MACE-MPA-0 (machine-learned potential) run on Ni2RuSi3 (P4/mmm) finished: Voigt–Reuss–Hill shear modulus = 54.03 GPa, polycrystalline Young's modulus (Hill) = 149.7 GPa, elastic modulus C11 = 304.4 GPa, elastic modulus C12 = 174.5 GPa, elastic modulus C13 = 178.9 GPa, elastic modulus C33 = 286.6 GPa
PBEsol run on Ga3YO6 (R3) finished: Voigt–Reuss–Hill shear modulus = 70.40 GPa, polycrystalline Young's modulus (Hill) = 186.7 GPa, highest Γ-point phonon frequency of the simulation cell = 657.0 cm^-1, mixing energy relative to Ga2O3 and Y2O3 in the R-3c structure = 43.71 meV per atom, Hill-averaged Poisson ratio = 0.326, longitudinal sound velocity v_l (polycrystalline) = 6.675 km/s
PBEsol run on SrCa3Cl4Br4 (Cm) finished: Voigt–Reuss–Hill shear modulus = 12.05 GPa, polycrystalline Young's modulus (Hill) = 31.18 GPa, highest Γ-point phonon frequency of the simulation cell = 227.6 cm^-1, mixing energy relative to SrClBr and CaClBr in the P21/m structure = 3.668 meV per atom, Hill-averaged Poisson ratio = 0.293, longitudinal sound velocity v_l (polycrystalline) = 3.562 km/s
PET-OMat-S (machine-learned potential) run on Ca4GeAs (P4/mmm) finished: Voigt–Reuss–Hill shear modulus = 24.74 GPa, polycrystalline Young's modulus (Hill) = 60.59 GPa, elastic modulus C11 = 68.41 GPa, elastic modulus C12 = 30.83 GPa, elastic modulus C13 = 11.00 GPa, elastic modulus C33 = 87.62 GPa
MACE-MPA-0 (machine-learned potential) run on Ti2NbAl3 (P-6m2) finished: Voigt–Reuss–Hill shear modulus = 45.74 GPa, polycrystalline Young's modulus (Hill) = 122.9 GPa, elastic modulus C11 = 166.5 GPa, elastic modulus C12 = 129.0 GPa, elastic modulus C13 = 83.81 GPa, elastic modulus C33 = 256.6 GPa
PET-OMAD-S (machine-learned potential) run on Ru2BaBGe2 (P4/mmm) finished: Voigt–Reuss–Hill shear modulus = 65.18 GPa, polycrystalline Young's modulus (Hill) = 154.0 GPa, elastic modulus C11 = 296.7 GPa, elastic modulus C12 = 65.53 GPa, elastic modulus C13 = 41.04 GPa, elastic modulus C33 = 57.52 GPa
MACE-MPA-0 (machine-learned potential) run on Mg6CdZnSe8 (P4/mmm) finished: Voigt–Reuss–Hill shear modulus = 37.93 GPa, polycrystalline Young's modulus (Hill) = 94.90 GPa, elastic modulus C11 = 114.1 GPa, elastic modulus C12 = 37.87 GPa, elastic modulus C13 = 38.35 GPa, elastic modulus C33 = 114.3 GPa
PBEsol run on SnMgF6 (P312) finished: Voigt–Reuss–Hill shear modulus = 32.58 GPa, polycrystalline Young's modulus (Hill) = 79.22 GPa, elastic modulus C11 = 70.87 GPa, elastic modulus C12 = 24.25 GPa, elastic modulus C13 = 33.18 GPa
PET-OMat-S (machine-learned potential) run on Li2RbPSe2S2 (Fmm2) finished: Voigt–Reuss–Hill shear modulus = 12.75 GPa, polycrystalline Young's modulus (Hill) = 32.67 GPa, highest Γ-point phonon frequency of the simulation cell = 518.4 cm^-1, mixing energy relative to Li2RbPS4 and Li2RbPSe4 in the I-42m structure = 5.547 meV per atom, Hill-averaged Poisson ratio = 0.281, longitudinal sound velocity v_l (polycrystalline) = 3.765 km/s
SevenNet-0 (machine-learned potential) run on AlMo2WC2 (P63/mmc) finished: Voigt–Reuss–Hill shear modulus = 42.40 GPa, polycrystalline Young's modulus (Hill) = 117.1 GPa, elastic modulus C11 = 189.3 GPa, elastic modulus C12 = 121.4 GPa, elastic modulus C13 = 162.0 GPa, elastic modulus C33 = 270.4 GPa
MACE-MPA-0 (machine-learned potential) run on Nb2TiAu2 (I4/mmm) finished: Voigt–Reuss–Hill shear modulus = 57.37 GPa, polycrystalline Young's modulus (Hill) = 156.0 GPa, elastic modulus C11 = 230.7 GPa, elastic modulus C12 = 185.6 GPa, elastic modulus C13 = 141.1 GPa, elastic modulus C33 = 265.0 GPa
PET-OMat-S (machine-learned potential) run on VTi2Ta2N5 (P-6m2) finished: Voigt–Reuss–Hill shear modulus = 199.1 GPa, polycrystalline Young's modulus (Hill) = 487.3 GPa, elastic modulus C11 = 564.0 GPa, elastic modulus C12 = 141.5 GPa, elastic modulus C13 = 129.5 GPa, elastic modulus C33 = 732.7 GPa
PBEsol run on Al3PAsSb (P3m1) finished: Voigt–Reuss–Hill shear modulus = 36.43 GPa, polycrystalline Young's modulus (Hill) = 92.73 GPa, elastic modulus C11 = 122.7 GPa, elastic modulus C12 = 42.62 GPa, elastic modulus C13 = 36.51 GPa
SevenNet-l3i5 (machine-learned potential) run on La2Y2Sn2O (I4/mmm) finished: Voigt–Reuss–Hill shear modulus = 21.39 GPa, polycrystalline Young's modulus (Hill) = 58.47 GPa, elastic modulus C11 = 116.8 GPa, elastic modulus C12 = 63.86 GPa, elastic modulus C13 = 53.55 GPa, elastic modulus C33 = 91.31 GPa
MACE-MPA-0 (machine-learned potential) run on V2YDyO8 (I-4m2) finished: Voigt–Reuss–Hill shear modulus = 48.11 GPa, polycrystalline Young's modulus (Hill) = 128.8 GPa, highest Γ-point phonon frequency of the simulation cell = 868.3 cm^-1, mixing energy relative to YVO4 and DyVO4 in the I41/amd structure = -0.305 meV per atom, Hill-averaged Poisson ratio = 0.339, longitudinal sound velocity v_l (polycrystalline) = 6.425 km/s
rigid-ion Morse (force field) run on ordered Sr0.5Ca0.5O (R-3m) finished: Voigt–Reuss–Hill shear modulus = 52.00 GPa, polycrystalline Young's modulus (Hill) = 132.0 GPa, elastic modulus C11 = 158.9 GPa, elastic modulus C12 = 54.12 GPa, elastic modulus C13 = 70.97 GPa, elastic modulus C33 = 147.1 GPa
MACE-MPA-0 (machine-learned potential) run on MgZn4STe4 (I-4) finished: Voigt–Reuss–Hill shear modulus = 19.59 GPa, polycrystalline Young's modulus (Hill) = 51.42 GPa, elastic modulus C11 = 67.01 GPa, elastic modulus C12 = 32.29 GPa, elastic modulus C13 = 37.73 GPa, elastic modulus C33 = 61.52 GPa
PET-MAD-S 1.6 (machine-learned potential) run on InLiCs2F6 (P-3m1) finished: Voigt–Reuss–Hill shear modulus = 10.82 GPa, polycrystalline Young's modulus (Hill) = 28.47 GPa, elastic modulus C11 = 42.89 GPa, elastic modulus C12 = 18.02 GPa, elastic modulus C13 = 10.20 GPa, elastic modulus C33 = 72.01 GPa
PET-OMAD-S (machine-learned potential) run on Al3As2Sb (P3m1) finished: Voigt–Reuss–Hill shear modulus = 32.67 GPa, polycrystalline Young's modulus (Hill) = 83.07 GPa, elastic modulus C11 = 107.9 GPa, elastic modulus C12 = 38.08 GPa, elastic modulus C13 = 32.98 GPa, elastic modulus C33 = 121.5 GPa
PET-OMAD-S (machine-learned potential) run on Cu4AgAl (F-43m) finished: Voigt–Reuss–Hill shear modulus = 40.06 GPa, polycrystalline Young's modulus (Hill) = 109.1 GPa, elastic modulus C11 = 172.6 GPa, elastic modulus C12 = 111.6 GPa, elastic modulus C44 = 48.10 GPa, Hill-averaged Poisson ratio = 0.362
PET-OMat-S (machine-learned potential) run on BiLiNa3Cs2As (Pm) finished: Voigt–Reuss–Hill shear modulus = 6.05 GPa, polycrystalline Young's modulus (Hill) = 15.45 GPa, Hill-averaged Poisson ratio = 0.278, longitudinal sound velocity v_l (polycrystalline) = 2.362 km/s, polycrystalline shear wave velocity = 1.311 km/s, Debye temperature (elastic) = 130.6 K
PBEsol run on TlSrBaRbI6 (R3) finished: Voigt–Reuss–Hill shear modulus = 3.26 GPa, polycrystalline Young's modulus (Hill) = 9.07 GPa, elastic modulus C11 = 20.67 GPa, elastic modulus C12 = 14.62 GPa, elastic modulus C13 = 11.99 GPa, elastic modulus C33 = 13.66 GPa
MACE-MPA-0 (machine-learned potential) run on Pt6InGe (I-42m) finished: Voigt–Reuss–Hill shear modulus = 21.19 GPa, polycrystalline Young's modulus (Hill) = 61.33 GPa, elastic modulus C11 = 275.2 GPa, elastic modulus C12 = 140.2 GPa, elastic modulus C13 = 172.8 GPa, elastic modulus C33 = 225.9 GPa
PET-OMAD-S (machine-learned potential) run on SnCd2Ti (P4/mmm) finished: Voigt–Reuss–Hill shear modulus = 37.82 GPa, polycrystalline Young's modulus (Hill) = 98.67 GPa, elastic modulus C11 = 131.9 GPa, elastic modulus C12 = 70.48 GPa, elastic modulus C13 = 60.00 GPa, elastic modulus C33 = 115.8 GPa
rev-vdW-DF2 run on ZrTeS4 (P2/m) finished: Voigt–Reuss–Hill shear modulus = 22.75 GPa, polycrystalline Young's modulus (Hill) = 55.73 GPa, Hill-averaged Poisson ratio = 0.225
PBEsol run on ordered Cd0.25Hg0.75S0.25Se0.25Te0.5 (Cm) finished: Voigt–Reuss–Hill shear modulus = 12.78 GPa, polycrystalline Young's modulus (Hill) = 35.16 GPa, highest Γ-point phonon frequency of the simulation cell = 242.1 cm^-1, mixing energy relative to Cd4SSeTe2 and Hg4SSeTe2 in the P-42m structure = 2.395 meV per atom, Hill-averaged Poisson ratio = 0.375, longitudinal sound velocity v_l (polycrystalline) = 2.952 km/s
MACE-MPA-0 (machine-learned potential) run on Ba2ZrTiSe6 (Fm-3m) finished: Voigt–Reuss–Hill shear modulus = 23.04 GPa, polycrystalline Young's modulus (Hill) = 60.40 GPa, elastic modulus C11 = 88.15 GPa, elastic modulus C12 = 35.80 GPa, elastic modulus C44 = 21.16 GPa, Hill-averaged Poisson ratio = 0.311
PET-OMAD-S (machine-learned potential) run on BeCsCl3 (Cmc21) finished: Voigt–Reuss–Hill shear modulus = 4.30 GPa, polycrystalline Young's modulus (Hill) = 11.18 GPa, Hill-averaged Poisson ratio = 0.299, longitudinal sound velocity v_l (polycrystalline) = 2.299 km/s, polycrystalline shear wave velocity = 1.231 km/s, Debye temperature (elastic) = 133.2 K
PET-OMat-S (machine-learned potential) run on Mg2BeCdS4 (R3m) finished: Voigt–Reuss–Hill shear modulus = 19.87 GPa, polycrystalline Young's modulus (Hill) = 53.58 GPa, elastic modulus C11 = 82.95 GPa, elastic modulus C12 = 45.31 GPa, elastic modulus C13 = 39.35 GPa, elastic modulus C33 = 120.9 GPa
PBEsol run on V2Ni3O8 (P-1) finished: Voigt–Reuss–Hill shear modulus = 32.95 GPa, polycrystalline Young's modulus (Hill) = 84.01 GPa, largest atomic spin magnetic moment = 1.447 μ_B, Hill-averaged Poisson ratio = 0.275, longitudinal sound velocity v_l (polycrystalline) = 4.777 km/s, polycrystalline shear wave velocity = 2.663 km/s; vs measured: V2Ni3O8 (Cmce): ordered moment = 2.4 μB (single crystal, for Ni, 0.1 K, single-crystal neutron diffraction)
PBEsol run on CuRbSe (P-6m2) finished: Voigt–Reuss–Hill shear modulus = 23.15 GPa, polycrystalline Young's modulus (Hill) = 57.94 GPa, elastic modulus C11 = 96.31 GPa, elastic modulus C12 = 38.09 GPa, elastic modulus C13 = 12.98 GPa, elastic modulus C33 = 53.59 GPa
MACE-MPA-0 (machine-learned potential) run on GaPdLa (P-6m2) finished: Voigt–Reuss–Hill shear modulus = 14.55 GPa, polycrystalline Young's modulus (Hill) = 40.67 GPa, elastic modulus C11 = 96.12 GPa, elastic modulus C12 = 81.29 GPa, elastic modulus C13 = 50.67 GPa, elastic modulus C33 = 68.61 GPa